{"formula": "tetragonal NaLiB2O4", "sg": "I-4, No. 82", "xc": "SCAN", "remark": "doubtful", "reciprocal of the direction-averaged inverse hole effective mass [m₀]": 3.443}
{"formula": "Ruddlesden-Popper strontium orthotitanate", "case": "-2% biaxial strain parallel to (110)", "xc": "PBE", "static dielectric constant ε0": 90, "experiment": "unstrained Sr2TiO4 (I4/mmm): static permittivity = 37 (ceramic, microwave frequency)"}
{"formula": "2H-copper indium oxide", "case": "+1.2% shear, axes [11-20] and [0001]", "xc": "PBE0", "calculated bandgap energy [eV]": 2.3}
{"formula": "NiAs-type aluminum phosphide", "case": "P = 2 GPa, initial structure type NiAs", "xc": "rev-vdW-DF2", "D_calc [g/cm³]": 3.024, "nearest-neighbor distance averaged over all atoms [angstrom]": 2.515, "smallest separation between any aluminum atom and another atom [angstrom]": 2.515, "experiment": "AlP (cubic, F-43m) at ambient pressure: density = 2.4 g/cm³ (300 K)"}
{"formula": "hexagonal In2NP", "sg": "P-6m2, No. 187", "xc": "PBEsol", "remark": "doubtful: it includes the strain energy of another functional's geometry", "ΔEf [eV atom⁻¹]": 0.6}
{"formula": "cubic barium titanate", "case": "-0.5% axial strain in the [110] direction", "xc": "PW91+U", "total energy per atom referenced to zero strain [meV/atom]": 0.336, "uniaxial stress (tension positive) [GPa]": -1.362}
{"formula": "monoclinic Nb6C5", "case": "+4.5% equibiaxial strain in (010), other strain components zero", "xc": "PBEsol", "nearest-neighbor distance averaged over all atoms [angstrom]": 2.152, "shortest Nb nearest-neighbour distance [angstrom]": 2.126, "distance from Nb to its farthest first-shell neighbor [angstrom]": 2.387}
{"formula": "monoclinic TiMoH", "sg": "Cm, No. 8", "case": "-2% axial strain in the [001] direction", "xc": "PBEsol", "average volume per atom [Å³/atom]": 11}
{"formula": "YRu3Si2", "sg": "P6/mmm", "case": "-1.5% biaxial strain in the (11-20) plane, other dimensions held", "xc": "PBEsol", "nearest-neighbor distance averaged over all atoms [angstrom]": 2.497, "shortest Y nearest-neighbour distance [angstrom]": 3.117, "distance from Y to its farthest first-shell neighbor [angstrom]": 3.559}
{"formula": "tetragonal tin(IV) fluoride (SnF4)", "sg": "I4/mmm, No. 139", "xc": "PBE+D3(BJ)", "minimum optical phonon frequency ω_min at the Γ point (imaginary modes negative) [cm^-1]": 133.3, "average high-frequency dielectric constant": 2.450, "orientationally averaged refractive index in the long-wavelength limit": 1.565, "birefringence (ne − no)": -0.003}
{"formula": "YHF", "sg": "F-43m", "xc": "SevenNet-0 (machine-learned potential)", "remark": "without LO-TO splitting", "maximum zone-center phonon frequency (no LO-TO splitting) [cm^-1]": 494}
{"formula": "trigonal Cd4SSeTe2", "sg": "P3m1, No. 156", "case": "-0.75% biaxial strain parallel to (0001)", "xc": "r2SCAN", "average volume per atom [Å³/atom]": 31}
{"formula": "paraelectric lithium niobate", "sg": "R-3c, No. 167", "case": "+3% equibiaxial strain in (0001), other strain components zero", "xc": "PET-OMAD-S (machine-learned potential)", "total energy per atom referenced to zero strain [meV/atom]": 17.83, "average in-plane stress (tensile positive) [GPa]": 8.262}
{"formula": "Zr2GeSiO8", "sg": "I-4", "xc": "LDA", "effective mass of electrons [m₀]": 1.58}
{"formula": "cubic gadolinium hexaboride (GdB6)", "sg": "Pm-3m, No. 221", "xc": "PBE", "average volume per atom [Å³/atom]": 10, "experiment": "volume = 9.93 Å³/atom (diffraction)"}
{"formula": "rhombohedral tantalum carbide (TaC)", "sg": "R3m, No. 160", "xc": "PBEsol", "density of states within about 0.4 eV of the Fermi energy [states/eV per atom]": 0.410}
{"formula": "hexagonal Li6CSe", "sg": "P-6m2, No. 187", "xc": "r2SCAN", "D_calc [g/cm³]": 2.101, "nearest-neighbor distance averaged over all atoms [angstrom]": 2.171}
{"formula": "GeSSe", "case": "2D sheet", "xc": "PBEsol", "remark": "doubtful", "valence band maximum below the vacuum level [eV]": 5.6}
{"formula": "In3Al2P2As3", "sg": "R3m", "xc": "MACE-MPA-0 (machine-learned potential)", "bulk elastic modulus [GPa]": 66}
{"formula": "monoclinic ordered Sc0.75In0.25N", "sg": "C2/m, No. 12", "case": "-1.5% axial strain in the [001] direction", "xc": "PBE", "distance from N to its farthest first-shell neighbor [angstrom]": 2.354, "mean transverse strain ε_trans [%]": 0.305}
{"formula": "orthorhombic lanthanum tantalate (LaTaO4)", "sg": "Pmn21, No. 31", "xc": "SevenNet-0 (machine-learned potential)", "ΔEf [eV atom⁻¹]": -3.1}
{"formula": "tetragonal BaSrOTe", "sg": "P4/mmm, No. 123", "xc": "PBE", "bulk elastic modulus [GPa]": 38}
{"formula": "tetragonal MgLaYO4", "sg": "I4mm, No. 107", "xc": "PET-MAD-S 1.6 (machine-learned potential)", "average volume per atom [Å³/atom]": 13}
{"formula": "cubic hafnium silicate (HfSiO4)", "sg": "F-43m, No. 216", "case": "-2.4% biaxial strain parallel to (001)", "xc": "PBEsol", "total energy per atom referenced to zero strain [meV/atom]": 6.126, "average in-plane stress (tensile positive) [GPa]": -1.761}
{"formula": "ordered Hf0.5Zr0.5S2", "case": "2D sheet", "xc": "PBE0@PBE", "electron affinity (EA) [eV]": 4.4}
{"formula": "rhombohedral ordered In0.5Al1.5O3", "sg": "R3, No. 146", "case": "+2.4% biaxial strain parallel to (0001)", "xc": "MACE-MPA-0 (machine-learned potential)", "average volume per atom [Å³/atom]": 10}
{"formula": "orthorhombic PbSn3Se8", "sg": "Cmmm, No. 65", "xc": "r2SCAN", "density of states within about 0.4 eV of the Fermi energy [states/eV per atom]": 0.411}
{"formula": "orthorhombic Nd2NiO4", "sg": "Fmmm, No. 69", "case": "5 GPa", "xc": "PBEsol", "magnetization M [Bohr magnetons per atom]": 0.0}
{"formula": "rhombohedral MgCdSn2O6", "sg": "R3, No. 146", "case": "+2% equibiaxial strain in (0001), other strain components zero", "xc": "PBE", "effective mass of electrons [m₀]": 0.20}
{"formula": "cubic Sn3P2", "sg": "Pn-3m, No. 224", "xc": "r2SCAN", "D_calc [g/cm³]": 4.919, "nearest-neighbor distance averaged over all atoms [angstrom]": 2.841, "lattice parameter a [angstrom]": 6.560, "average distance from the Sn site to its 4 nearest neighbors [angstrom]": 2.841}
{"formula": "monoclinic MgZn6O7", "sg": "C2/m, No. 12", "case": "+1.2% axial strain in the [010] direction", "xc": "MACE-MPA-0+D3(BJ) (machine-learned potential)", "total energy per atom referenced to zero strain [meV/atom]": 0.921, "uniaxial stress (tension positive) [GPa]": 2.459}
{"formula": "monoclinic RuMoWTiO8", "sg": "Pm, No. 6", "xc": "PBEsol", "ΔEf [eV atom⁻¹]": -2.1}